According to PBEsol, NbTaTi [P3m1, #156] has an a-axis lattice constant of 4.591 Å, a cell parameter along the c axis of 2.826 Å, a crystal density of 10.36 g/cm^3 and a ⟨d_NN⟩ of 2.780 Å.
According to r2SCAN, CuSbAs2 [I-42d] (+3% biaxial strain in the (001) plane) has an a-axis lattice constant of 5.943 Å, a cell parameter along the c axis of 11.26 Å, a crystal density of 5.599 g/cm^3, a ⟨d_NN⟩ of 2.465 Å, a minimum first-shell coordination distance d_min of Sb of 2.678 Å and a maximum first-shell bond length around antimony of 2.678 Å.
At the r2SCAN level, Co3NbB2 [P6/mmm, #191] shows an a-axis lattice constant of 4.798 Å, a cell parameter along the c axis of 2.923 Å, a crystal density of 8.303 g/cm^3 and a ⟨d_NN⟩ of 2.139 Å.
According to r2SCAN, Sc2Y2Ge2N [I4/mmm, #139] has an a-axis lattice constant of 4.305 Å, a cell parameter along the c axis of 15.13 Å, a crystal density of 5.059 g/cm^3 and a ⟨d_NN⟩ of 2.490 Å.
According to HSE06+D3, antimony oxybromide [P4/nmm, #129] (under biaxial strain of +1.5% in the (001) plane) has an a-axis lattice constant of 3.832 Å, a cell parameter along the c axis of 8.372 Å, a crystal density of 5.880 g/cm^3, a ⟨d_NN⟩ of 2.540 Å, a minimum first-shell coordination distance d_min of Br of 3.113 Å and a maximum first-shell bond length around bromine of 3.326 Å.
At the r2SCAN level, SnNi6Sc4Ge3 [Pm, #6] (external pressure of 3 GPa) shows an a-axis lattice constant of 7.256 Å, a unit-cell edge length b of 4.161 Å, a cell parameter along the c axis of 7.341 Å, a crystal density of 6.899 g/cm^3, a ⟨d_NN⟩ of 2.519 Å and a minimum first-shell coordination distance d_min of Sc of 2.456 Å.
According to r2SCAN, MnP-type iridium monosilicide [Pnma, #62] (+4.5% strain applied along the [010] axis) has an a-axis lattice constant of 5.489 Å, a unit-cell edge length b of 3.416 Å, a cell parameter along the c axis of 6.138 Å, a crystal density of 12.71 g/cm^3, a ⟨d_NN⟩ of 2.405 Å and a minimum first-shell coordination distance d_min of Ir of 2.405 Å. In the lab, IrSi (Pnma) shows a = 5.546 Å (powder, on the paper's own axes). In the lab, unstrained IrSi (Pnma) shows a density of 13.065 g/cm³ (X-ray).
At the r2SCAN level, Hf3NbCN3 [Amm2] (-0.5% biaxial strain in the (001) plane) shows an a-axis lattice constant of 3.183 Å, a unit-cell edge length b of 6.379 Å, a cell parameter along the c axis of 9.079 Å, a crystal density of 12.30 g/cm^3, a ⟨d_NN⟩ of 2.228 Å and a minimum first-shell coordination distance d_min of C of 2.199 Å.